Computed values

We ran vdW-DF-cx on Sc2RhPd (110) in P4/mmm (4.5 Å film) (remark: doubtful: it includes the strain energy of another functional's geometry) and found that its γ_surf is 1.67 J m-2.

When Y3Zn2Al3 in Cmcm is calculated with PBEsol, the DOS within ~0.4 eV of EF is 0.703 states/eV per atom.

When a neutral interstitial He atom (He_i) in Hf5In in P4/mmm (24-atom cell, In-rich) is calculated with r2SCAN, the energy of formation is 2.41 eV.

When the (110) surface of Au2GaSb in I-42d (6.4 Å film) is calculated with HISS (remark: doubtful: it includes the strain energy of another functional's geometry), the γ_surf is 0.38 J m-2.

When TiMo6 in Fmmm is calculated with N12, the DOS within ~0.2 eV of EF is 0.740 states/eV per atom.

When TaNb2VN4 in P3m1 is calculated with MACE-MPA-0 (machine-learned potential), the volume per atom is 10.4 A^3/atom.

We ran PBEsol on a neutral interstitial Li atom (Li_i) in In8P7As in Pmmm (32-atom cell) and found that its DOS within ~0.4 eV of EF is 0.441 states/eV per atom.

We ran r2SCAN on Pb4ZnSn3Se4Te4 in C2/m and found that its volume per atom is 30.2 A^3/atom.

When Sb substituting for Mn in ScMnF5 in C2/c (1 in 4) is calculated with r²SCAN+rVV10, the cell spin magnetic moment is 16 Bohr magnetons and the max. atomic spin moment ms is 4.367 Bohr magnetons.

We ran PBEsol on ZrV2 in P63/mmc and found that its volume per atom is 15.9 A^3/atom. In experiments on ZrV2 (Fd-3m), the volume is 17.15 Å³/atom (diffraction).

When a neutral vacancy on the Ge sublattice (V_Ge) in LaGaGe in P3m1 (24-atom cell, from the pure elements) is calculated with SevenNet-l3i5 (machine-learned potential), the energy of formation is 1.28 eV.

When Br at the O position (Br_O) in pyrite-type ruthenia (1 in 16) is calculated with r²SCAN+rVV10, the DOS within ~0.4 eV of EF is 0.503 states/eV per atom.

When La2RuIr3 in P63/mmc is calculated with PBEsol, the B0 is 186 GPa.

When the (001) surface of Bi2O2Se in C2/c (8.6 Å film) is calculated with PBEsol, the γ_surf is 0.51 J m-2.

When Ti3VAl2N2 (11-20) in P3m1 (4.4 Å film) is calculated with r²SCAN+D3(BJ), the work function Φ is 3.68 eV.

When the (110) surface of Ta2WCu in P4/mmm (6.9 Å film) is calculated with PBEsol, the DOS within ~0.2 eV of EF is 0.839 states/eV per atom.

When Li5AgCu in Imm2 is calculated with r2SCAN, the cell length a is 2.797 Å, the cell length b is 3.972 Å, the c-axis lattice parameter is 19.86 Å, the ρ_calc is 3.101 g cm⁻³, the ⟨dNN⟩ is 2.679 Å and the average distance d_avg from Ag to the 12 nearest atoms is 2.814 Å.

When a neutral Ti vacancy (10-fold site) in Ti2RhNiSb2 in R3m (24-atom cell) is calculated with PBEsol, the DOS within ~0.4 eV of EF is 0.120 states/eV per atom.

When W at the Nb position (W_Nb) in V3TaNb2C6 in P-1 (1 in 4) is calculated with r2SCAN, the DOS within ~0.4 eV of EF is 0.420 states/eV per atom.

When a neutral interstitial C atom (C_i) in NbMo8 in I4/mmm (27-atom cell, Nb-rich) is calculated with SevenNet-l3i5 (machine-learned potential), the energy of formation is 0.51 eV.

We ran MACE-MPA-0 (machine-learned potential) on HfTiAu10Zn8 in I4/mmm and found that its enthalpy of formation is -0.27 eV/atom.

We ran rVV10 on antarcticite (CaH12O6Cl2) and found that its calculated widest band gap in the vicinity of the Fermi level is 4.578 eV and its calculated electronic gap between occupied and empty levels is 4.578 eV.

When Zn2SSe in I-42d is calculated with MACE-MPA-0 (machine-learned potential), the isotropic shear modulus μ (Hill approximation) is 28.77 GPa, the polycrystalline Young's modulus (Hill) is 74.89 GPa, the elastic constant C11 is 85.00 GPa, the elastic constant C12 is 51.58 GPa, the elastic constant C13 is 51.87 GPa and the elastic constant C33 is 85.99 GPa.

We ran PBEsol on Ni at the Rh position (Ni_Rh) (site 3 of 3) in Y4Rh3Pd in P4/mmm (1 in 12) and found that its DOS within ~0.4 eV of EF is 0.530 states/eV per atom.